Computed values

| crystal | space group | system | method | remark | result | measured |
|---|---|---|---|---|---|---|
| Sc2InN3 | #123 | - | r²SCAN+rVV10 | - | volume 11.7 Å³/atom | - |
| ReW3S6Se2 | #156 | - | HSE06 | - | calculated band gap 0.00 eV | - |
| BeTiNi2 | #123 | neutral nickel-on-titanium antisite, 32 atoms per supercell | PBEsol | - | density of states within about 0.4 eV of the Fermi level 0.637 states/eV per atom | - |
| Ga3Al2P3As2 | #44 | - | PBEsol | - | lattice constant a 3.917 Å; lattice constant b 3.919 Å; lattice constant c 27.65 Å; density 3.959 g/cm³; mean distance to the nearest neighbour 2.385 Å; shortest distance between two atoms 2.370 Å | - |
| AlAs | #119 | neutral aluminum vacancy, As-rich chemical potentials, 32 atoms per supercell, biaxial ε∥ = +1.5% in (001) | LDA | doubtful: it includes the strain energy of another functional's geometry | formation energy 3.63 eV | - |
| CrSi | P63/mmc | - | SevenNet-0 (machine-learned potential) | - | volume 17.6 Å³/atom | CrSi (P213): volume = 12.33 Å³/atom (diffraction) |
| YSc2InN4 | Pmm2 | under +2% of biaxial strain in the (001) plane (on the ordered crystal's own axes) | PBEsol | - | calculated widest gap near the Fermi level 0.638 eV; calculated gap between filled and empty levels 0.638 eV | - |
| In2O3(010) slab | #60 | t_film = 8.4 Å | PBE | - | surface energy 1.23 J/m2 | - |
| ZrO2 | - | (001)-oriented film, ca. 14 Å thick, outermost oxygen exchanged for selenium | PBE | - | electron affinity 4.50 eV | - |
| Zr2CN | #6 | - | LDA | - | density of states within about 0.4 eV of the Fermi level 0.360 states/eV per atom | - |
| LaScBiAlO6 | #146 | - | LDA | doubtful: the cell and its end members may not have kept one structure | energy of mixing from Sc2BiAlO6 and La2BiAlO6 in the R3 structure 48.20 meV/atom | - |
| ordered GaP0.5As0.5(100) slab | #115 | t_film = 5.9 Å | PBEsol | doubtful: the gap is so narrow that the bands may be crossed or inverted | calculated smallest direct gap 0.766 eV | GaP0.5As0.5 (alloy, F-43m): smallest direct gap = 2.04 eV (polycrystal, 1e+17 carriers per cm³, 300 K, electroreflectance) |
| Ce3HfO8 | #221 | - | PBE | - | static dielectric constant 43.0 | - |
| Si3Ge3N8 | C2 | - | PBEsol | - | bulk modulus 228 GPa | - |
| Zr2SnGeO8 | #121 | - | PBEsol0 | doubtful: it includes the strain energy of another functional's geometry | energy of mixing from Zr3GeO8 and Sn3GeO8 in the I-42m structure 27.52 meV/atom | - |
| ordered BaSi1.5Ge0.5(010) slab | #44 | t_film = 9.4 Å | PBE | - | work function 2.83 eV | - |